Calculated properties

HSE06@PBE run on ZrHfO4 (space group I-4m2), (100) surface, d_slab = 4.0 Å finished: theoretical lowest direct bandgap = 6.600 eV
MEAM (force field) run on L12 NiPt3 (remark: not the ground state) finished: average volume per atom = 14 Å³/atom
DFT-PBE run on Ca2Rb5As3 (space group I4/mmm) finished: bulk modulus K = 18 GPa
HSE06@PBE run on fluorite CaF2 finished: theoretical widest band gap in the vicinity of the Fermi level = 9.490 eV, theoretical E_gap (HOMO-LUMO) = 9.490 eV [measured: band gap 12.0 eV]